{"formula": "(CNCl)(CCl4)", "sg": "P21/m", "xc": "r2SCAN+rVV10", "ΔEf [eV per atom]": -0.07}
{"formula": "tetragonal F₅Fr₂OTa", "sg": "I4mm, no. 107", "xc": "DD-r2SCANH with spin-orbit coupling", "calculated band gap [eV]": 9.44}
{"formula": "monoclinic I₅Lu₂SbSe₂", "sg": "Pm, no. 6", "xc": "rev-vdW-DF2", "V/N [Å^3/atom]": 38.6}
{"formula": "orthorhombic lithium cobalt chromium oxide Li₂CoCrO₄", "sg": "Imma, no. 74", "xc": "r2SCANh", "ΔEf [eV per atom]": -2.13}
{"formula": "monoclinic sodium gold oxide NaAuO₂", "sg": "C2/m, no. 12", "xc": "HSE06", "calculated band gap [eV]": 3.06}
{"formula": "rhombohedral cesium molybdenum oxide Cs₃MoO₃", "sg": "R3̄, no. 148", "case": "compare: mixture", "xc": "PBEsol", "V0 (PBEsol) [Å^3/atom]": 25.06, "energy of formation ΔEf (GGA-PBEsol) [eV per atom]": -1.576}
{"formula": "cubic thallium niobium telluride Tl₃NbTe₄", "sg": "I4̄3m, no. 217", "xc": "r2SCAN with spin-orbit coupling", "valence-band-edge valley splitting calculated with r²SCAN [meV]": 0.000}
{"formula": "tetragonal lithium strontium nitride Li₄SrN₂", "sg": "I4₁/amd, no. 141", "xc": "r2SCAN", "net magnetic moment μ [Bohr magnetons per atom]": 0.00}
{"formula": "monoclinic K₂Pd₃S₂Se₄", "sg": "C2/m, no. 12", "xc": "r2SCAN", "ΔEf [eV per atom]": -0.66}
{"formula": "Li2Be(CO3)2", "sg": "R3", "xc": "r2SCAN", "ΔEf [eV per atom]": -1.92}
{"formula": "cubic lutetium magnesium oxide Lu₂MgO₄", "sg": "Fd3̄m, no. 227", "xc": "r2SCANh", "V/N [Å^3/atom]": 13.5}
{"formula": "hexagonal ruthenium antimonide RuSb", "sg": "P6₃/mmc, no. 194", "xc": "r2SCAN", "net magnetic moment μ [Bohr magnetons per atom]": 0.00}
{"formula": "β-ClIn", "xc": "PBE", "calculated band gap [eV]": 1.42}
{"formula": "orthorhombic chromium titanium niobium oxide Cr₂TiNbO₈", "sg": "Imm2, no. 44", "xc": "r2SCAN+U", "ρ_calc [g/cc]": 4.95, "E_hull (compound itself excluded from the hull) [meV atom⁻¹]": 33}
{"formula": "cubic Ba₂O₆TaY", "xc": "HSE06", "ΔEf [eV per atom]": -3.29}
{"formula": "tetragonal silver beryllium fluoride Ag₂BeF₄", "sg": "P4̄2m, no. 111", "xc": "r2SCAN", "ΔEf [eV per atom]": -2.10}
{"formula": "orthorhombic calcium aluminum fluoride CaAlF₅", "sg": "Pnma, no. 62", "case": "compare: mixture", "measured": "CaAlF5 (C2/c): volume = 13.09 Å³/atom (diffraction)", "xc": "PBEsol", "V0 (PBEsol) [Å^3/atom]": 13.11, "energy of formation ΔEf (GGA-PBEsol) [eV per atom]": -3.731}
{"formula": "monoclinic IrRu₂S₃Sb₃", "sg": "Pc, no. 7", "xc": "PBE", "V/N [Å^3/atom]": 19.2}
{"formula": "trigonal barium osmium oxide Ba₂OsO₆", "sg": "P3̄m1, no. 164", "xc": "PBE", "calculated smallest direct band-gap energy Eg,dir [eV]": 1.28}
{"formula": "rhombohedral sodium thallium oxide NaTlO₂", "sg": "R3̄m, no. 166", "xc": "PBE", "ρ_calc [g/cc]": 7.65, "E_hull (compound itself excluded from the hull) [meV atom⁻¹]": -126, "cohesive energy [eV per atom]": 3.38}
{"formula": "tetragonal LuHf₂Ir₃Sn₃ intermetallic", "sg": "I4̄m2, no. 119", "xc": "r2SCAN", "net magnetic moment μ [Bohr magnetons per atom]": 0.00}
{"formula": "Si2H6Te", "sg": "P21", "xc": "r2SCAN+rVV10", "ΔEf [eV per atom]": -0.01}
{"formula": "monoclinic copper nickel oxide CuNiO₂", "sg": "C2, no. 5", "xc": "r2SCAN+U", "calculated smallest direct band-gap energy Eg,dir [eV]": 0.96}
{"formula": "tetragonal barium copper osmium oxide Ba₂CuOsO₆", "sg": "I4/mmm, no. 139", "xc": "r2SCAN", "ρ_calc [g/cc]": 7.78, "E_hull (compound itself excluded from the hull) [meV atom⁻¹]": 9, "cohesive energy [eV per atom]": 5.26, "total DOS at the Fermi energy [per eV per atom]": 0.60}
{"formula": "monoclinic FeH₃O₃", "sg": "Cc, no. 9", "measured": "FeH3O3 (phase not stated): formation enthalpy = -823 kJ/mol (298.15 K)", "xc": "r2SCAN", "ΔEf [eV per atom]": -1.24}
{"formula": "tetragonal thallium scandium chromium fluoride Tl₂ScCrF₆", "sg": "I4/mmm, no. 139", "xc": "r2SCAN+U", "net magnetic moment μ [Bohr magnetons per atom]": 0.00}
{"formula": "orthorhombic cesium niobium oxide CsNbO₃", "sg": "Pbcm, no. 57", "xc": "r2SCAN", "net magnetic moment μ [Bohr magnetons per atom]": 0.00}
{"formula": "tetragonal cesium sodium manganese arsenide CsNaMn₂As₂", "sg": "P4/nmm, no. 129", "xc": "r2SCAN+rVV10", "V/N [Å^3/atom]": 24.2}
{"formula": "tetragonal potassium cobalt manganese fluoride K₂CoMnF₆", "sg": "P4/mmm, no. 123", "xc": "r2SCAN+U", "net magnetic moment μ [Bohr magnetons per atom]": 0.00}
{"formula": "Cs2YGaBr6", "sg": "Fm-3m", "xc": "r2SCAN+rVV10", "net magnetic moment μ [Bohr magnetons per atom]": 0.00}
{"formula": "cubic Ba₂ClSb", "sg": "Fm3̄m, no. 225", "xc": "HSE06", "calculated smallest direct band-gap energy Eg,dir [eV]": 2.16}
{"formula": "orthorhombic cesium gold arsenide CsAu₂As", "sg": "Imma, no. 74", "xc": "r2SCAN", "ρ_calc [g/cc]": 6.56, "cohesive energy [eV per atom]": 3.02}